lonsdaleite (C); GGA-PBEsol; shear modulus (Hill average) 535.5 GPa; Young's modulus (Hill average) 1153 GPa; elastic constant C11 1224 GPa; elastic constant C12 109.3 GPa; elastic constant C13 19.24 GPa; vs observed: C (diamond, Fd-3m): shear modulus = 533.4 GPa, Young's modulus = 1141 GPa (indenter tip)
WZrTe4 (Cm), at 3 GPa; PBE+D3(BJ); volume 24.6 Å³ per atom
AlLaO3 (Imma); GGA-PBE; density 6.374 g/cm³; mean distance to the nearest neighbour 2.030 Å; lattice constant a 5.396 Å; lattice constant b 7.622 Å; lattice constant c 5.419 Å; mean distance from the Al site to its 6 nearest neighbours 1.922 Å; vs observed: AlLaO3 (perovskite, R-3c): density = 6.532 g/cm³ (from unit-cell volume)
Co2PdSi6 (P-3m1); PET-OMat-S (machine-learned potential); formation energy -0.38 eV per atom
CoFe2Pd (P4/mmm), -3.6% biaxial strain in the (001) plane; GGA-PBE; magnetic moment 1.85 μB per atom
La3FeAl2O9 (Cmmm); GGA-PBEsol; density of states within about 0.4 eV of the Fermi level 0.213 states/eV per atom; spin polarisation near the Fermi level -77.79 %
ordered Ba0.5Sr0.5Hf0.5Ti0.5O3 (F-43m); GGA-PBEsol; volume 13.0 Å³ per atom
MnS (P63/mmc); PET-OMat-S (machine-learned potential); volume 15.1 Å³ per atom; vs observed: MnS (F-43m): volume = 21.95 Å³/atom (diffraction)
WS2 (P63/mmc); GW (G0W0 from PBE); calculated band gap 1.36 eV; vs observed: band gap = 1.38 eV
O8Si3Ti (C2), on the lattice of GeSi3O8; MS2; calculated smallest direct gap 5.014 eV
MnFe2Ge (R-3m), +1.5% biaxial strain in the (0001) plane; GGA-PBE (remark: doubtful); lattice constant a 4.087 Å; lattice constant c 9.806 Å; density 8.401 g/cm³; mean distance to the nearest neighbour 2.437 Å; shortest distance from Fe to its first shell of neighbours 2.422 Å; longest distance from Fe to its first shell of neighbours 2.904 Å
CoFe2Ni3Pd2 (C2/m), +1.6% biaxial strain in the (010) plane; EAM (force field); volume 12.6 Å³ per atom
Ca2CuO2Cl2 (I4/mmm); GGA-PBEsol; formation energy -2.11 eV per atom
L11 CuPt, +2% biaxial strain in the (0001) plane, other dimensions held; EAM (force field); energy relative to the unstrained cell 14.04 meV/atom; mean in-plane stress, positive in tension 8.470 GPa
Al3AsP2 (P3m1), -1.5% uniaxial strain along [1-100]; GGA-PBE; lattice constant a 3.899 Å; lattice constant c 19.45 Å; density 2.797 g/cm³; mean distance to the nearest neighbour 2.397 Å; shortest distance from As to its first shell of neighbours 2.427 Å; longest distance from As to its first shell of neighbours 2.481 Å
ordered K0.5Rb0.5AuO2 (Amm2), -2% biaxial strain in the (001) plane; HSE06@PBE; calculated smallest direct gap 3.774 eV
hexagonal NiSe (P63/mmc); GGA-PBEsol; formation energy -0.30 eV per atom; vs observed: NiSe (phase not stated): formation enthalpy = -14.7 kcal/mol (precipitated)
SrMg2Bi2 (P-3m1), on the lattice of CaMg2Bi2; LDA; bulk modulus 52 GPa
ZrTi3O8 (P2), -0.8% uniaxial strain along [001]; GGA-PBEsol; volume 10.6 Å³ per atom
GeSb2Te4, two-dimensional structure; GGA-PBEsol (remark: doubtful); electron affinity 4.18 eV
N3NbTa2 (Cm); GGA-PBE; volume 11.0 Å³ per atom
CdI2-type I2Mg, +1.6% biaxial strain in the (0001) plane; r2SCAN+D3(BJ); lowest optical phonon at the zone centre (negative if imaginary) 65.74 cm⁻¹
ordered Ga0.5In0.5As0.5Sb0.5 (R3m); PBE+D3; density of states within about 0.2 eV of the Fermi level 0.111 states/eV per atom
C4Si3Zr (P3m1); GGA-PBEsol; hole mass (harmonic mean over directions) 0.209 m_e